When MgNiN [P-6m2] is calculated with DFT (r2SCAN), the formation energy is -0.4 eV/atom. We ran DFT (r2SCAN) on the scandium platinum oxide Sc3PtO [Pm-3m] (spin polarisation off) and found that its volume is 16 Å³/atom. When the cesium lutetium oxide CsLuO2 [R3] is calculated with DFT (r2SCAN) (remark: without LO-TO splitting), the highest zone-center phonon frequency is 679 cm-1. When the thallium gallium oxide TlGaO2 [Ima2] is calculated with DFT (r2SCAN), the hole mass in the heaviest direction is 4.93 mₑ, the holes' distance to the next band at their edge is 0.74 eV, the electrons' least distance to the next band, among the states near their edge is 1.49 eV, the holes' least distance to the next band, among the states near their edge is 0.56 eV, the distance from the electrons' edge to the other spin's is 0.00 eV and the distance from the holes' edge to the other spin's is 0.00 eV. We ran DFT (r2SCAN) on the lithium cadmium gallium fluoride LiCdGaF6 [P312] (remark: without LO-TO splitting) and found that its highest zone-center phonon frequency is 559 cm-1. Experimentally, BiBO3 (P21/c) has a volume of 13.07 Å³/atom (diffraction). When BiBO3 [R3m] is calculated with DFT (r2SCAN), the volume is 12 Å³/atom. We ran r2SCAN+rVV10 on the barium platinum hydride BaPtH4 [C2/c] and found that its net magnetic moment is 0.0 μB/atom. We ran r2SCAN, from the optical spectrum on intermetallic NaPt4In4 [R-3m] and found that its plasma energy of the free electrons is 5.56 eV. When Tl2HgGeSe4 [I-42m] is calculated with r2SCAN+rVV10, the volume is 27 Å³/atom. We ran DFT (r2SCAN) on the magnesium palladium tin silicide Mg2Pd4SnSi [P4/mmm] and found that its formation energy is -0.6 eV/atom. We ran a learned potential, on a structure that the potential relaxed and DFT didn't on the titanium copper beryllium phosphide TiCuBeP2 [P3m1] and found that its volume by a learned potential, on a structure that it relaxed and DFT didn't is 13.77 Å³ per atom, its formation energy by a learned potential, on a structure that it relaxed and DFT didn't is -0.517 eV per atom and its energy above rivals by a learned potential, on a structure that it relaxed and DFT didn't is 121 meV per atom. We ran r2SCAN+rVV10 on Na2(NO3)Cl [P2/c] and found that its shear modulus is 14.6 GPa and its Young's modulus is 37.5 GPa. When RbLu2O2F3 [Cmmm] is calculated with DFT (r2SCAN), the volume is 16 Å³/atom. We ran DFT (r2SCAN) on the scandium niobium boride ScNbB4 [P6/mmm] and found that its phonon-limited resistivity at 300 K along the best direction in r2SCAN is 7.08 μΩ cm, its ratio of the highest to the lowest resistivity by direction in r2SCAN is 1.75, its phonon-limited resistivity at 77 K by Ziman's formula in r2SCAN is 0.37 μΩ cm, its rise of the phonon-limited resistivity with temperature at 300 K in r2SCAN is 0.526 % per K, its Drude lifetime of the electrons at 300 K in r2SCAN is 30.2 fs and its plasma energy in r2SCAN is 4.43 eV. When barium monoferrite (BaFe2S4) [I4/m] is calculated with r2SCAN+rVV10, the density is 4.02 g/cm³ and the cohesive energy is 4.65 eV/atom. We ran the Bethe-Salpeter equation (on r2SCAN's bands) on InSnF3 [Cm] and found that its height of the lowest singlet exciton above the lowest triplet is 966.6 meV, its binding energy of the lowest singlet exciton by the Bethe-Salpeter equation is 0.570 eV and its height of the first bright exciton above the lowest singlet is 0.000 meV. In experiments on HgS (F-43m), the volume is 25.05 Å³/atom (diffraction). When beta-HgS is calculated with DFT (r2SCAN), the volume is 26 Å³/atom. When Sr3SiO (Pnma) is measured, the band gap is 0.84 eV (powder, diffuse reflectance). We ran hybrid DFT (HSE06) on Sr3SiO [Imma] and found that its calculated band gap is 0.6 eV. When Cs2Se [Fdd2] is calculated with hybrid DFT (HSE06), the calculated least direct gap is 3.06 eV. When the yttrium platinum germanide YPt4Ge12 [Im-3] is calculated with PBEsol, Reuss's bound at 300 K, the Reuss bulk modulus at 300 K by PBEsol is 113 GPa. When intermetallic ThCd2 [P6/mmm] is calculated with PBEsol with the coupling to phonons, the Sommerfeld coefficient γ is 8.01 mJ/(mol K²). We ran r2SCAN, of the electrons alone, at long wavelengths on Ca2HoTaO6 [P21/c] and found that its refractive index is 2.019 and its birefringence is 0.025. When the strontium titanium oxide Sr2Ti2O5 [P4/mmm] is calculated with DFT (r2SCAN), the volume is 13 Å³/atom. When Cs2Cu3InS4 [C222] is calculated with r2SCAN+rVV10, the formation energy is -0.8 eV/atom. When LuMgNi2B8 [Amm2] is calculated with DFT (r2SCAN), the volume is 9 Å³/atom. We ran r2SCAN+rVV10 on intermetallic Na4AgPbBi2 [Pm] and found that its spin polarisation of the current, negative for the minority spin is 0.0 %, its root-mean-square Fermi velocity is 5.01 10⁵ m/s, its lowest plasma frequency of any direction is 0.79 eV, its resistivity times mean free path is 70.6 10⁻¹⁶ Ω m², its resistivity times mean free path, along the best axis is 32.3 10⁻¹⁶ Ω m² and its resistivity times mean free path, along the worst axis is 239.3 10⁻¹⁶ Ω m². We ran G0W0@r2SCAN (with r2SCAN's spin-orbit coupling added) on the cadmium zinc sulfide CdZnS2 [I-42d] and found that its calculated least direct gap by G0W0 with spin-orbit coupling is 2.87 eV and its calculated excess of the least direct gap over the band gap by G0W0 with spin-orbit coupling is 0.00 eV. We ran DFT-PBEsol on intermetallic LiPt2 [Fd-3m] and found that its phonon-limited resistivity at 300 K is 15 μΩ cm. In the lab, AgSbS2 (phase not stated) shows a formation enthalpy of -0.267 eV/atom (298 K, EMF). When AgSbS2 [Cmc2_1] is calculated with r2SCAN+rVV10, the formation energy is -0.2 eV/atom. We ran DFT (r2SCAN) on Sr3CaSi2S8 [P1] (remark: without LO-TO splitting) and found that its highest zone-center phonon frequency is 553 cm-1. When the calcium zirconium nitride CaZrN2 [R-3m] is calculated with DFT (r2SCAN), the bulk modulus is 175 GPa. When ThZrN2S [P3m1] is calculated with DFT (r2SCAN), the density-of-states mass of the electrons is 0.88 mₑ, the electron mass in the lightest direction is 0.44 mₑ, the electron mass in the heaviest direction is 0.93 mₑ, the electrons' distance to the next band at their edge is 1.74 eV, the density-of-states mass of the holes is 0.77 mₑ and the hole mass in the lightest direction is 0.57 mₑ.